## GaPd6Ba2As (R-3m, rhombohedral)
r2SCAN+rVV10 results
mean atomic volume: 22 Å³/atom

## Pd3Co (R-3m, rhombohedral), under 5 GPa pressure
MEAM (force field) results
mean atomic volume: 14 Å³/atom

## Co2NbSb (Fm-3m, cubic)
DFT-LDA results
mean atomic volume: 14 Å³/atom

## ZrPt8 (I4/mmm, tetragonal)
PET-MAD-S 1.6 (machine-learned potential) results
mean atomic volume: 16 Å³/atom

## roquesite (InCuS2), under 1.5 GPa pressure
CHGNet 0.3.0+D3(BJ) (machine-learned potential) results
mean atomic volume: 20 Å³/atom
experiment: InCuS2 (I-42d) at ambient pressure: volume 21.04 Å³/atom (diffraction)

## CuNi5 (P-6m2, hexagonal), (0001) plane strained biaxially by -1.5%
r2SCAN meta-GGA results
mean atomic volume: 10 Å³/atom

## Hf2ZrNi4Si4 (Immm), +1% uniaxial strain along [001]
MACE-MPA-0 (machine-learned potential) results
mean atomic volume: 14 Å³/atom

## AgFr2Cl6 (Fm-3m, cubic), under 1.5 GPa pressure
r2SCAN meta-GGA results
mean atomic volume: 29 Å³/atom

## ordered Cd0.5Zn0.5Se0.5Te0.5 (P4/nmm, tetragonal)
r2SCAN meta-GGA results
mean atomic volume: 23 Å³/atom

## NiGe (P2_13, cubic), uniaxial strain ∥ [111]: -1%
DFT (PBEsol) results
mean atomic volume: 13 Å³/atom
experiment: unstrained NiGe (Pnma): volume 13.40 Å³/atom (diffraction)

## Ga3BP2Sb2 (Cm)
DFT (PBEsol) results
remark: doubtful: it relaxed to a cell whose proportions differ from the given one's by over 8%
mean atomic volume: 22 Å³/atom

## CaGeO3 wollastonite, (001) plane strained biaxially by +0.8%
DFT (PBEsol) results
mean atomic volume: 15 Å³/atom
experiment: unstrained CaGeO3 (P-1): volume 14.31 Å³/atom (diffraction)

## C2ZnN2 (I-42d, tetragonal)
r2SCAN+D3(BJ) results
mean atomic volume: 20 Å³/atom

## Ga4AgCuAs2Te4 (C222, orthorhombic), under 8 GPa pressure
DFT (PBEsol) results
mean atomic volume: 24 Å³/atom

## wilkmanite (Ni3Se4) (C2/m)
HSE12s results
mean atomic volume: 17 Å³/atom
experiment: volume 16.79 Å³/atom (diffraction)

## Sn2HfSSe5 (P3m1, trigonal)
rev-vdW-DF2 results
mean atomic volume: 25 Å³/atom